Computed values

1. KAcO2 (R-3m, #166): r²SCAN formation energy -2.8 eV/atom
2. HfS3 (P2_1/m, #11): r2SCAN+rVV10 formation energy -1.4 eV/atom
3. K2PtGe (P-3m1, #164): r²SCAN formation energy -0.4 eV/atom
4. wurtsalt ZnZrN2 (P3m1, #156): HSE06+D3 formation energy -1.1 eV/atom
5. SrAl4 (I4/mmm, #139): r²SCAN formation energy -0.3 eV/atom
6. LiYPd2 (Fm-3m, #225): r²SCAN formation energy -0.7 eV/atom
7. TiMoRu2P2 (P21/m): PBEsol formation energy -0.9 eV/atom
8. BaZnO2 (P3_121, #152): r2SCAN+rVV10 formation energy -2.3 eV/atom
9. Th3Pd4Cu4 (Immm): PBEsol formation energy -0.5 eV/atom
10. RbKSi2H6 (R-3m): r²SCAN formation energy -0.2 eV/atom
11. brannerite-type ThTi2O6: r²SCAN formation energy -3.6 eV/atom; vs measured: formation enthalpy = -3097 kJ/mol (298 K, oxide melt drop solution calorimetry)
12. YRh2Ge2 (I4/mmm): r²SCAN formation energy -1.0 eV/atom